Calculated properties

According to DFT-PBE, PtP2SnSe6 [C2] (-0.5% strain applied along the [001] axis) has a calculated minimum vertical band gap of 0.723 eV.

According to DFT (LDA), GaB2PAs2 [P3m1] has a formation energy of -0.04 eV/atom.

At the DFT-PBE level, KNbF6 [P4_2/mcm] shows a calculated bandgap of 5.32 eV.

According to DFT-PBE, TaW6Mo [P2/m] has a formation energy of -0.04 eV/atom.

At the SCAN level, Cu2PbO2 [C2/c] ((010) biaxial strain, ε∥ = -2.25%, ε⊥ = 0) (remark: doubtful) shows a direction-averaged hole mass mh (harmonic mean) of 1.550 m0.

At the DFT-r2SCAN level, LiRhAl2 [Fm-3m] shows a N(E) within ~0.2 eV of EF of 0.352 states/eV per atom, a mean magnitude of the group velocity on the Fermi surface of 8.638 10⁵ m/s, a G_VRH of 65.88 GPa, a modulus of elasticity (Hill average) of 169.1 GPa, a stiffness matrix element C11 of 172.5 GPa and a stiffness matrix element C12 of 108.8 GPa.

According to PET-OMat-S (machine-learned potential), rock-salt SrS [Fm-3m] has a V/N of 27.9 Å3/atom. As measured, it has a volume of 27.26 Å³/atom (diffraction).

At the DFT (LDA) level, Sc2AuCdGe2 [Pmm2] shows a N(E) within ~0.2 eV of EF of 0.514 states/eV per atom.

According to DFT (LDA), InGaAl2O6 [Cm] (+1.5% [001] uniaxial strain, lateral dimensions fixed) has an average nearest-neighbor distance of 1.877 Å, a distance from aluminum to the closest atom in its first coordination shell of 1.747 Å and a maximum distance from Al to its first-shell neighbors of 2.108 Å.

At the HSE06@PBE level, ReAg2Cl6 [R-3] ((0001) in-plane biaxial strain of -1.6%) shows a largest single-site spin moment (m_max) of 2.130 μ_B.

At the DFT-PBEsol level, Cd2As3I [C2/c] (+1.5% biaxial strain in the (001) plane) shows an electron band mass of 0.26 m0.

At the DFT-PBEsol level, MgCdTe2 [P4/mmm] shows a lowest zone-center optical phonon frequency (negative if imaginary) of 27.89 cm⁻¹.

At the HSE06@PBE level, wurtzite BN (+2% strain applied along the [11-20] axis) shows a calculated bandgap of 6.58 eV. Experimentally, unstrained BN (phase not stated) has a band gap of 6.0 eV (indirect).

At the PET-MAD-S 1.6 (machine-learned potential) level, NaYF4 [R-3m] shows a lowest zone-center optical phonon frequency (negative if imaginary) of 113.3 cm⁻¹.

At the DFT-r2SCAN level, tetragonal ZrOS ((110) in-plane biaxial strain of -1.2%) shows a direction-averaged hole mass mh (harmonic mean) of 0.495 m0, a strain energy per atom of 4.421 meV per atom and a mean in-plane normal stress in the tension-positive convention of -4.371 GPa.

At the PET-OMat-S (machine-learned potential) level, Li4SiGeO6 [Cm] (+2.4% uniaxial strain along [001]) shows a strain energy per atom of 2.298 meV per atom and a longitudinal stress in uniaxial tension (+) or compression (−) of 2.938 GPa.